DFT results

Ca3CoC4 (C2/m), +1% biaxial strain in the (100) plane
functional: GGA-PBEsol
remark: doubtful: the cell may not be fully relaxed; without LO-TO splitting
top zone-centre optical mode: 1620 1/cm

Br₆GeNa₂Sn (R3)
functional: r2SCAN meta-GGA
remark: doubtful: this method may have relaxed the cell to another structure than the given one; without LO-TO splitting
top zone-centre optical mode: 211 1/cm

LiNaRb₂Se₂ (P4̄m2)
functional: GGA-PBEsol
remark: without LO-TO splitting
top zone-centre optical mode: 282 1/cm

B11 AuTi (P4/nmm)
functional: HISS
remark: without LO-TO splitting
top zone-centre optical mode: 320 1/cm

h-magnesium monoxide, at 8 GPa
functional: GGA-PBEsol
remark: without LO-TO splitting
top zone-centre optical mode: 578 1/cm
experimental value: MgO (rocksalt, Fm-3m) at ambient pressure: highest zone-centre phonon 396.5 cm⁻¹ (single crystal, 295 K, infrared reflectance)

Zr3SeS5 (R3), -0.5% biaxial strain in the (0001) plane
functional: rVV10
remark: without LO-TO splitting
top zone-centre optical mode: 308 1/cm

Al₂Bi₃Ga₂P (R3m)
functional: PET-MAD-S 1.6 (machine-learned potential)
remark: without LO-TO splitting
top zone-centre optical mode: 409 1/cm

AlBCu₂Se₄ (I4̄), +1.5% uniaxial strain along [001]
functional: PET-MAD-S 1.6 (machine-learned potential)
remark: without LO-TO splitting
top zone-centre optical mode: 523 1/cm

AlAsPSc (R3m), -1% biaxial strain in the (11-20) plane
functional: GGA-PBEsol
remark: without LO-TO splitting
top zone-centre optical mode: 420 1/cm

Sr2CuO4 (I4/mmm)
functional: MACE-MPA-0 (machine-learned potential)
remark: without LO-TO splitting
top zone-centre optical mode: 448 1/cm

CdIr₇ (Fm3̄m)
functional: GGA-PBEsol
remark: without LO-TO splitting
top zone-centre optical mode: 236 1/cm

Al₂BGa₃P₆ (P3m1)
functional: GGA-PBEsol
remark: without LO-TO splitting
top zone-centre optical mode: 717 1/cm

Ruddlesden-Popper distrontium titanate (I4/mmm), +2.4% shear strain between [110] and [001]
functional: r2SCAN meta-GGA
remark: without LO-TO splitting
top zone-centre optical mode: 565 1/cm
experimental value: unstrained Sr2TiO4 (I4/mmm): highest zone-centre phonon 578 cm⁻¹ (powder, Raman)

I₃Rb₂Tl (Immm), +1.5% biaxial strain in the (001) plane
functional: DFT-LDA
remark: without LO-TO splitting
top zone-centre optical mode: 91 1/cm

D022 VAl3 (I4/mmm), +1% biaxial strain in the (110) plane
functional: MACE-MPA-0 (machine-learned potential)
remark: without LO-TO splitting
top zone-centre optical mode: 333 1/cm

stannite Cu2HgGeTe4 (I-42m)
functional: PET-OMAD-S (machine-learned potential)
remark: without LO-TO splitting
top zone-centre optical mode: 216 1/cm

MoNi₄Pd (F4̄3m)
functional: EAM (force field)
remark: without LO-TO splitting
top zone-centre optical mode: 415 1/cm

CaLaAgS3 (P21/m)
functional: r2SCAN meta-GGA
remark: without LO-TO splitting
top zone-centre optical mode: 288 1/cm

CsGe₂KPd (P6̄m2), -1% biaxial strain in the (10-10) plane
functional: GGA-PBEsol
remark: without LO-TO splitting
top zone-centre optical mode: 408 1/cm

indium monophosphide (I4/m)
functional: GGA-PBEsol
remark: without LO-TO splitting
top zone-centre optical mode: 357 1/cm
experimental value: InP (zincblende, F-43m): highest zone-centre phonon 308.2 cm⁻¹ (4.2 K, quoted from earlier work)

AlScSn (I4/mmm)
functional: PET-OMat-S (machine-learned potential)
remark: without LO-TO splitting
top zone-centre optical mode: 274 1/cm

BaAg2InSn (I-4m2)
functional: HSE06 hybrid DFT
remark: without LO-TO splitting
top zone-centre optical mode: 127 1/cm

Sn7Ge3PbSi (P3m1), at 3 GPa
functional: PET-OMat-S (machine-learned potential)
remark: without LO-TO splitting
top zone-centre optical mode: 315 1/cm

InNiSn (I4/mmm)
functional: r2SCAN meta-GGA
remark: without LO-TO splitting
top zone-centre optical mode: 188 1/cm